[MACE-MPA-0 (machine-learned potential)] ordered CuI0.25Cl0.75 in P-43m, -2% biaxial strain parallel to (111): mean atomic volume = 21.6 Å³ per atom
[PBE] layered hexagonal AlN, starting from the P63/mmc structure: mean atomic volume = 9.9 Å³ per atom; vs lab value: AlN (P63mc): volume 10.43 Å³/atom (diffraction)
[PBE+D3] Cd2HgZnS4 in P3m1, P3m1 order with 30% unlike pairs: direction-averaged hole mass mh (harmonic mean) = 0.375 m_0
[PET-OMat-S (machine-learned potential)] intermetallic NiCdGa4Bi4 in C222, P = 3 GPa: mean atomic volume = 24.1 Å³ per atom
[PBE+D3(BJ)] copper oxide (CuO) in P4_2/mmc: mean atomic volume = 10.9 Å³ per atom; vs lab value: CuO (C2/c): volume 10.13 Å³/atom (diffraction)
[PBEsol] intermetallic Ti2NiAl5 in P2: a-axis lattice constant = 4.743 Å, length of lattice vector b = 5.542 Å, c = 4.801 Å, volumetric mass density = 3.992 g/cm^3, nearest-neighbor distance averaged over all atoms = 2.668 Å, lattice parameter β (conventional cell) = 107.5 deg
[LDA+U] ruthenium bismuth iron oxide (RuBi2FeO6) in C2/m (remark: doubtful): highest spin moment of any atom = 4.074 Bohr magnetons
[Stillinger-Weber (force field)] zinc mercury telluride (Zn2HgTe3) in I-4m2: mean atomic volume = 30.1 Å³ per atom
[PBEsol] GaAl3N4 in P-4m2, at 5 GPa: total (electronic + ionic) dielectric constant = 8.6
[GLLB-SC] ordered CuGa0.5Al0.5Se2 in I-4, +3% uniaxial deformation along [100]: CBM effective mass = 0.12 m_0
[MEAM (force field)] intermetallic Co5Pd3 in P-6m2, +1% uniaxial deformation along [0001]: mean atomic volume = 12.7 Å³ per atom
[PBEsol] sodium yttrium bismuth antimonide (Na2YBiSb) in P4/nmm: volumetric mass density = 5.408 g/cm^3, nearest-neighbor distance averaged over all atoms = 2.957 Å, a-axis lattice constant = 4.776 Å, c = 12.54 Å, avg. NN distance at the Y site (12 neighbors) = 3.576 Å
[PBEsol] Hf2ZrGeO8 in Amm2: mean atomic volume = 10.7 Å³ per atom
[r²SCAN] Sr2RuSnO6 in I4/m, at 10 GPa (remark: doubtful: the run may have ended in a false, metastable or unconverged electronic or spin state): N(E) within ~0.2 eV of EF = 0.496 states/eV per atom, spin polarization near the Fermi level = -100 %, highest spin moment of any atom = 1.089 Bohr magnetons
[PBEsol] Ni in Fm-3m, spins alternating (111) planes: highest spin moment of any atom = 0.190 Bohr magnetons, energy with respect to the ferromagnetically initialized state = 47.86 meV per Ni atom; vs lab value: Ni (Fm-3m): ordered moment 0.62 μB (for Ni, neutron scattering)
[PBEsol] copper nickel iron sulfide (CuNi4FeS8) in F-43m, +1% uniaxial deformation along [111]: a-axis lattice constant = 9.340 Å, volumetric mass density = 4.979 g/cm^3, nearest-neighbor distance averaged over all atoms = 2.183 Å, min. Ni–1NN distance = 2.243 Å, maximum distance from Ni to its first-shell neighbors = 2.274 Å, mean transverse normal strain = -0.353 %